| crystal | symmetry | case | theory | volume [A^3/atom] | experimental value |
|---|---|---|---|---|---|
| tetragonal ordered CaZr0.5Ti0.5O3 | P4/mmm | - | rigid-ion Morse (force field) | 12.8 | - |
| C4Cl3CoO4Ge | R3 | at 1.5 GPa | r2SCAN+rVV10 | 17.0 | - |
| cubic PdSi | Pm-3m | at 3 GPa | GGA-PBEsol | 13.6 | PdSi (Pnma) at ambient pressure: volume 14.51 Å³/atom (diffraction) |
| hexagonal ZnTe | P6422 | at 6 GPa | r²SCAN | 23.7 | ZnTe (F-43m) at ambient pressure: volume 28.08 Å³/atom (diffraction) |